Task: estimate the r2SCAN result for C15 TaV2 in Fd-3m, no. 227 ((111)-plane biaxial strain: -0.8%).
Answer: a 7.092 Å, density 10.54 g/cm3, mean nearest-neighbour (NN) spacing 2.640 Å, distance from tantalum to the closest atom in its first coordination shell 2.922 Å, first-shell Ta bond distance (max.) 3.110 Å and out-of-plane strain ε_⊥ for the (111) orientation 1.214 %
Experimentally, unstrained TaV2 (Fd-3m) has a = 7.16 Å (diffraction).

Q: What does PBEsol give for Sc2RuNi intermetallic in P4/mmm, no. 123?
A: The a is 3.174 Å, the unit cell dimension c is 6.180 Å, the density is 6.661 g/cm3 and the mean nearest-neighbour (NN) spacing is 2.722 Å.